HfNF (F$\bar{4}$3m) | HSE06@PBE | computed largest E$_g$ near the Fermi energy: 5.549 eV | computed electronic gap between occupied and empty levels: 5.549 eV
Ge (P43212), (001) surface, 9.0 Å film, hydrogen-capped | PBEsol | E$_{vac}$ − E$_{CBM}$: 3.82 eV
WMoSi4, (010) film, about 8 Å thick ({001} on the underlying tetragonal axes), with As for the outermost Si | PBEsol (remark: doubtful) | work function Φ: 4.82 eV
ε-Hf$_3$N$_2$, neutral point defect $\mathrm{v_{Hf}}$ (6-fold site), 35-atom supercell, N-rich conditions | r²SCAN | defect formation enthalpy ΔH$_f$: 0.55 eV
LaRu$_2$P$_2$ (I4/mmm) | r²SCAN | density of states N(E) averaged over approximately E$_F$ ± 0.2 eV: 0.497 states/eV per atom
Si$_3$GeSn$_2$ (Imm2) | PBE (remark: doubtful: the gap is so narrow that the bands may be inverted) | hole conductivity effective mass (directional harmonic mean): 0.106 m_e
CaAl$_2$Si$_2$ (P$\bar{3}$m1), (11$\bar{2}$0) slab, 4.1 Å thick | PET-MAD-S 1.6 (machine-learned potential) | γ$_{surf}$: 0.99 J m⁻²
Co$_2$PBr (P$\bar{6}$m2), (11$\bar{2}$0) slab, 9.8 Å thick | PBEsol (remark: doubtful: it includes the strain energy of another functional's geometry) | γ$_{surf}$: 1.17 J m⁻²
YSc$_2$InN$_4$ (I4/mmm), (100) slab, 11.6 Å thick | RPBE | computed E$_g$^dir: 0.969 eV
zircon-type yttrium orthovanadate | PBE0 | computed bandgap: 5.24 eV; vs expt.: band gap = 3.8 eV
Bi4I3Br (Cm) | MACE-MPA-0+D3(BJ) (machine-learned potential) | V/N: 39.0 Å³/atom
Pb$_3$Si$_2$C$_3$, neutral point defect $\mathrm{v_{Pb}}$ (next to 3 C) in a sheet, 32-atom host supercell | PBEsol (remark: doubtful) | density of states N(E) averaged over approximately E$_F$ ± 0.4 eV: 0.272 states/eV per atom
SnSiGe2O8 (P2) | PBEsol | average high-frequency dielectric constant: 4.361 | isotropically averaged refractive index n(λ → ∞): 2.088
ReSTe (F$\bar{4}$3m) | PBEsol | V/N: 20.9 Å³/atom; vs expt.: volume = 21.11 Å³/atom (296 K, diffraction)
trigonal tellurium, (0001) slab, 10.0 Å thick | HSE06 | work function Φ: 4.46 eV; vs expt.: Te (A8, P3121): work function = 4.76 eV (photoelectric)
iron monoboride (Cmcm), (001) slab, 10.3 Å thick | PBE | mean nearest-neighbour (NN) spacing: 1.948 Å | height difference between the highest and lowest nuclei in the film: 8.771 Å | separation of the closest pair of atoms: 1.779 Å
LaPt$_2$Si$_2$ (I4/mmm), neutral point defect $\mathrm{Si_{i}}$, 25-atom host supercell | r²SCAN | density of states N(E) averaged over approximately E$_F$ ± 0.4 eV: 0.506 states/eV per atom
aluminum oxychloride (Pmmn), sheet, 1 layer thick | LDA | E$_{vac}$ − E$_{VBM}$: 7.90 eV
ordered W$_{0.5}$Mo$_{0.5}$GeSi (C2/m), (100) slab, 8.0 Å thick | PBEsol | work function Φ: 4.51 eV
TaMo (Cmmm) | PBE | density of states N(E) averaged over approximately E$_F$ ± 0.2 eV: 0.676 states/eV per atom | mean Fermi velocity ⟨v$_F$⟩: 6.907 10⁵ m/s
Ge5Si7 (R3), neutral Ge vacancy (site 2 of 5), 24-atom cell | PBEsol (remark: doubtful: the moment doesn't fit the electron count, so bands are partly filled on this k-mesh) | cell spin magnetic moment: 0.680 μB | largest atomic spin magnetic moment: 0.071 μB
AgGaNBr (R3m) | PBE | computed bandgap: 0.00 eV
Mg$_2$PBr (P$\bar{6}$m2) | PBEsol (remark: doubtful) | average high-frequency dielectric constant: 6.072 | isotropically averaged refractive index n(λ → ∞): 2.464
CuAu-ordered Ga$_{0.5}$Al$_{0.5}$N (P$\bar{4}$m2), neutral point defect $\mathrm{v_{Ga}}$, 32-atom supercell, referenced to the pure elements | PBEsol (remark: doubtful: it includes the strain energy of another functional's geometry) | defect formation enthalpy ΔH$_f$: 7.62 eV